Computed values

Compound, Space group, Method, Result, measured
LiZnPO4, Cc, r2SCAN+rVV10, heat of formation -2.36 eV/atom, -
monoclinic copper germanium sulphide, Cc, r²SCAN, cell volume per atom 18.3 Å3/atom, -
monoclinic Ba2GaSe4, P21/c, HSEsol, heat of formation -1.65 eV/atom, -
rhombohedral CsGeCl3, R3m, PBE, cell volume per atom 34.0 Å3/atom, -
orthorhombic BaHgS2, Pmc21, BEEF-vdW, heat of formation -1.19 eV/atom, -
β-Ti3Au, -, rVV10, heat of formation -0.33 eV/atom, -
chalcopyrite copper thiogallate, I-42d, LDA, incompressibility 96 GPa, bulk modulus = 94 GPa (chalcopyrite)
Ca2Ta2O7, C2, HSEsol, cell volume per atom 12.6 Å3/atom, Ca2Ta2O7 (Fd-3m): volume = 12.67 Å³/atom (diffraction)